Simulation summary

| compound | space group | system | functional | remark | result | experimental value |
|---|---|---|---|---|---|---|
| tetragonal VPbO2S | No. 123 | - | BLYP | - | N(E) within ~0.2 eV of EF 0.292 states/eV per atom; spin polarization around the Fermi energy 88.87 %; largest single-site spin moment (m_max) 1.086 Bohr magnetons | - |
| CdI2-type FeBr2 | P-3m1 | - | r²SCAN+rVV10 | - | N(E) within ~0.2 eV of EF 0.812 states/eV per atom; mean magnitude of the group velocity on the Fermi surface 1.586 10⁵ m/s; spin polarization around the Fermi energy -100 %; largest single-site spin moment (m_max) 3.577 Bohr magnetons | ordered moment 4.4 μB (CdI2 type, for Fe, extrapolated to 0 K) |
| hexagonal ReWSe4 | No. 187 | - | r2SCAN | - | N(E) within ~0.2 eV of EF 0.358 states/eV per atom; spin polarization around the Fermi energy 86.90 %; largest single-site spin moment (m_max) 0.934 Bohr magnetons | - |
| MgPb | P-6m2 | - | PBE+D3(BJ)+SOC | - | N(E) within ~0.2 eV of EF 0.466 states/eV per atom | - |
| MnVPSb | P3m1 | at 2 GPa | PBEsol | - | N(E) within ~0.2 eV of EF 0.571 states/eV per atom; spin polarization around the Fermi energy -30.92 %; largest single-site spin moment (m_max) 1.992 Bohr magnetons | - |
| Ru2P | Fm-3m | - | PBE | - | N(E) within ~0.2 eV of EF 1.288 states/eV per atom; mean magnitude of the group velocity on the Fermi surface 4.762 10⁵ m/s | - |
| tetragonal SnIn4Au3 | No. 99 | - | LDA | - | N(E) within ~0.2 eV of EF 0.431 states/eV per atom | - |
| rock-salt CdTe | Fm-3m | - | PBEsol | - | N(E) within ~0.2 eV of EF 0.437 states/eV per atom; mean magnitude of the group velocity on the Fermi surface 5.816 10⁵ m/s; G_VRH 21.78 GPa; aggregate Young's modulus Y (VRH) 57.95 GPa; C11 103.9 GPa; C12 33.43 GPa | CdTe (F-43m): shear modulus 14.2 GPa, Young's modulus 38.4 GPa |
| trigonal NbTaSi | No. 156 | - | LDA | - | N(E) within ~0.2 eV of EF 0.482 states/eV per atom; mean magnitude of the group velocity on the Fermi surface 5.586 10⁵ m/s | - |
| B2 NbRu | - | - | LDA | - | N(E) within ~0.2 eV of EF 1.494 states/eV per atom; mean magnitude of the group velocity on the Fermi surface 3.527 10⁵ m/s | - |
| orthorhombic Ru2Ba2N3F3 | No. 42 | uniaxially strained by -0.8% along [100] | LDA | - | N(E) within ~0.2 eV of EF 0.189 states/eV per atom | - |
| bcc Fe | Im-3m | - | PBEsol | - | N(E) within ~0.2 eV of EF 0.942 states/eV per atom; mean magnitude of the group velocity on the Fermi surface 4.119 10⁵ m/s; spin polarization around the Fermi energy 46.63 %; G_VRH 100.3 GPa; aggregate Young's modulus Y (VRH) 260.1 GPa; C11 307.5 GPa | shear modulus 82 GPa (α, 293 K), Young's modulus 205 GPa (polycrystal, mean of compiled measurements), C11 234 GPa (single crystal, 300 K) |
| orthorhombic AlCo2IrTi2 | No. 38 | - | r2SCAN | - | N(E) within ~0.2 eV of EF 0.646 states/eV per atom | - |
| NiAs-type MoN | No. 194 | pressure: 10 GPa | optB88-vdW | - | N(E) within ~0.2 eV of EF 0.481 states/eV per atom; mean magnitude of the group velocity on the Fermi surface 6.797 10⁵ m/s | - |
| cubic Cu3Ru | No. 225 | - | r2SCAN | - | N(E) within ~0.2 eV of EF 0.742 states/eV per atom; mean magnitude of the group velocity on the Fermi surface 2.613 10⁵ m/s; spin polarization around the Fermi energy -66.29 %; largest single-site spin moment (m_max) 1.520 Bohr magnetons | - |
| B2 LuIr | Pm-3m | +1% biaxial strain in the (001) plane, other dimensions held | PBEsol+SOC | doubtful | N(E) within ~0.2 eV of EF 0.206 states/eV per atom; mean magnitude of the group velocity on the Fermi surface 2.243 10⁵ m/s | - |
| hexagonal InAgAu | No. 194 | - | revPBE | - | N(E) within ~0.2 eV of EF 0.217 states/eV per atom | - |
| fcc Pt | - | - | r2SCAN | - | N(E) within ~0.2 eV of EF 1.754 states/eV per atom; mean magnitude of the group velocity on the Fermi surface 4.269 10⁵ m/s; melting temperature Tm 1552 K | melting point 2042 K (fcc) |
| orthorhombic Ti3Mo2N5 | No. 71 | - | PBE | - | N(E) within ~0.2 eV of EF 0.432 states/eV per atom | - |
| 15R-SiC | - | - | PBE | - | N(E) within ~0.2 eV of EF 0.100 states/eV per atom | - |
| ZrCu | Pm-3m | - | rVV10 | - | N(E) within ~0.2 eV of EF 1.431 states/eV per atom; mean magnitude of the group velocity on the Fermi surface 2.852 10⁵ m/s | - |
| rhombohedral SnTe | No. 166 | lattice parameters set to PtTe values | LDA | doubtful | N(E) within ~0.2 eV of EF 0.180 states/eV per atom | - |
| 1T-HfTe2 | - | - | r²SCAN+D3(BJ) | - | N(E) within ~0.2 eV of EF 0.158 states/eV per atom; mean magnitude of the group velocity on the Fermi surface 3.666 10⁵ m/s | - |
| tetragonal ordered Mn3Sn0.5Ge0.5 | No. 123 | - | PBEsol | not the ground state | N(E) within ~0.2 eV of EF 1.125 states/eV per atom; spin polarization around the Fermi energy 0.55 %; largest single-site spin moment (m_max) 2.107 Bohr magnetons | - |
| Ni3Cu4 | I4/mmm | - | LDA | - | N(E) within ~0.2 eV of EF 0.897 states/eV per atom; spin polarization around the Fermi energy -39.74 %; largest single-site spin moment (m_max) 0.395 Bohr magnetons | - |
| WSn2S6 | P-3m1 | - | r2SCAN | - | N(E) within ~0.2 eV of EF 0.176 states/eV per atom | - |
| orthorhombic PbSn4Si3 | No. 25 | lattice parameters set to Sn4GeSi3 values | PBE | - | N(E) within ~0.2 eV of EF 0.123 states/eV per atom | - |
| hexagonal RhHfGe | No. 189 | - | PBE | - | N(E) within ~0.2 eV of EF 0.640 states/eV per atom | - |
| rhombohedral ZrBaS2 | No. 166 | uniaxially strained by +2.25% along [1-100] | PBE | - | N(E) within ~0.2 eV of EF 0.510 states/eV per atom; mean magnitude of the group velocity on the Fermi surface 3.685 10⁵ m/s; E_strained − E_unstrained 2.186 meV/atom; axial stress under uniaxial loading (tensile positive) 1.452 GPa | - |
| monoclinic NiTaH | No. 8 | lattice parameters set to TaVH values | PW91 | - | N(E) within ~0.2 eV of EF 0.660 states/eV per atom; mean magnitude of the group velocity on the Fermi surface 3.337 10⁵ m/s | - |
| FeI2 | - | isolated sheet | PBE | - | N(E) within ~0.2 eV of EF 1.074 states/eV per atom; spin polarization around the Fermi energy -99.92 %; average in-plane Young's modulus of the sheet 29.12 N/m; largest single-site spin moment (m_max) 3.312 Bohr magnetons | - |
| NaAlSi | P4/nmm | - | vdW-DF-cx | - | N(E) within ~0.2 eV of EF 0.135 states/eV per atom | - |